Simulation summary

Within DFT-HSE06, HfMg<sub>2</sub>GeO<sub>6</sub> in No. 146 (ordered, space group R3, 46% unlike pairs) is found to have an a of 5.123 Å, a cell length c of 13.81 Å, a calculated density of 6.278 g/cm³ and a mean nearest-neighbor separation of 1.949 Å.

Within DFT-r2SCAN, In<sub>4</sub>GeS<sub>3</sub> in No. 139 is found to have an a of 5.622 Å, a cell length c of 11.20 Å, a calculated density of 5.890 g/cm³ and a mean nearest-neighbor separation of 2.792 Å.

Within DFT-r2SCAN, CuNa<sub>2</sub>F<sub>4</sub> in No. 14 is found to have an a of 3.260 Å, a unit-cell parameter b of 9.168 Å, a cell length c of 5.580 Å, a calculated density of 3.698 g/cm³, a mean nearest-neighbor separation of 2.015 Å and a β (conventional cell) of 92.26 °. Experimentally, it has a = 3.267 Å (single crystal, single-crystal X-ray diffraction, on the paper's own axes).

IrFe<sub>3</sub> in No. 123 was studied in DFT-PBEsol, where its a equals 4.123 Å, its cell length c equals 2.883 Å, its calculated density equals 12.19 g/cm³, its mean nearest-neighbor separation equals 2.516 Å, its shortest Fe–neighbor distance in the first coordination shell equals 2.516 Å and its first-shell Fe bond distance (max.) equals 2.516 Å.

Within DFT-r2SCAN, Al<sub>7</sub>NiRh<sub>2</sub>Ru<sub>4</sub> in No. 12 (12 GPa) is found to have an a of 12.35 Å, a unit-cell parameter b of 4.120 Å, a cell length c of 8.736 Å, a calculated density of 8.232 g/cm³, a mean nearest-neighbor separation of 2.496 Å and a shortest Ru–neighbor distance in the first coordination shell of 2.486 Å.

Within DFT-r2SCAN, Sn2SiSe3S in Cm (Cm order with 56% unlike pairs) is found to have an a of 9.898 Å, a unit-cell parameter b of 7.778 Å, a cell length c of 6.258 Å, a calculated density of 4.165 g/cm³ and a mean nearest-neighbor separation of 2.353 Å.

β-TaNO in No. 14 (20 GPa) was studied in DFT-HSE06, where its a equals 4.842 Å, its unit-cell parameter b equals 4.962 Å, its cell length c equals 5.053 Å, its calculated density equals 11.70 g/cm³, its mean nearest-neighbor separation equals 1.991 Å and its shortest Ta–neighbor distance in the first coordination shell equals 1.980 Å. Experimentally, TaNO (baddeleyite (monoclinic), P21/c) has a = 4.967, b = 5.035, c = 5.183 Å (300 K, powder XRD, on the paper's own axes).

Within DFT-r2SCAN, Ta<sub>6</sub>ZrC<sub>7</sub> in No. 12 is found to have an a of 13.86 Å, a unit-cell parameter b of 3.179 Å, a cell length c of 7.796 Å, a calculated density of 13.14 g/cm³, a mean nearest-neighbor separation of 2.227 Å and a β (conventional cell) of 112.0 °.

Within DFT-PBEsol, Ni<sub>5</sub>Ir in No. 12 is found to have an a of 7.933 Å, a unit-cell parameter b of 3.538 Å, a cell length c of 5.011 Å, a calculated density of 12.12 g/cm³, a mean nearest-neighbor separation of 2.477 Å and a β (conventional cell) of 108.8 °.

Hf<sub>3</sub>Se<sub>4</sub>Te<sub>2</sub> in No. 12 (1 GPa) was studied in r²SCAN+D3(BJ), where its a equals 14.41 Å, its unit-cell parameter b equals 3.801 Å, its cell length c equals 9.021 Å, its calculated density equals 7.739 g/cm³, its mean nearest-neighbor separation equals 2.700 Å and its shortest Te–neighbor distance in the first coordination shell equals 2.861 Å.

Within DFT-r2SCAN, NbTa<sub>5</sub> in No. 164 (+1.5% strain applied along the [0001] axis) is found to have an a of 4.660 Å, a cell length c of 5.801 Å, a calculated density of 15.19 g/cm³, a mean nearest-neighbor separation of 2.847 Å, a shortest Nb–neighbor distance in the first coordination shell of 2.849 Å and a first-shell Nb bond distance (max.) of 2.900 Å.

Al<sub>2</sub>PtNiCo<sub>3</sub>Ti<sub>3</sub> in No. 8 was studied in DFT-r2SCAN, where its a equals 12.65 Å, its unit-cell parameter b equals 4.195 Å, its cell length c equals 5.215 Å, its calculated density equals 7.836 g/cm³, its mean nearest-neighbor separation equals 2.530 Å and its β (conventional cell) equals 105.8 °.

CdPbS<sub>2</sub> in No. 156 (0.5 GPa) was studied in DFT-r2SCAN, where its a equals 4.179 Å, its cell length c equals 7.831 Å, its calculated density equals 5.381 g/cm³, its mean nearest-neighbor separation equals 2.608 Å, its shortest S–neighbor distance in the first coordination shell equals 2.532 Å and its first-shell S bond distance (max.) equals 2.762 Å.

BiSbP2Te6 in Cm (-4.5% biaxial strain in the (100) plane) was studied in r²SCAN+D3(BJ), where its a equals 15.04 Å, its unit-cell parameter b equals 3.920 Å, its cell length c equals 9.952 Å, its calculated density equals 6.585 g/cm³, its mean nearest-neighbor separation equals 2.736 Å and its shortest Te–neighbor distance in the first coordination shell equals 2.538 Å.

In<sub>3</sub>B<sub>3</sub>N<sub>4</sub>As<sub>2</sub> in No. 38 was studied in r²SCAN+D3(BJ), where its a equals 5.617 Å, its unit-cell parameter b equals 2.855 Å, its cell length c equals 24.71 Å, its calculated density equals 4.885 g/cm³ and its mean nearest-neighbor separation equals 1.732 Å.

Within DFT-r2SCAN, AlNi<sub>4</sub>Y<sub>2</sub>Ge<sub>3</sub> in No. 115 is found to have an a of 3.996 Å, a cell length c of 9.860 Å, a calculated density of 6.934 g/cm³, a mean nearest-neighbor separation of 2.496 Å, a shortest Y–neighbor distance in the first coordination shell of 3.055 Å and a first-shell Y bond distance (max.) of 3.192 Å.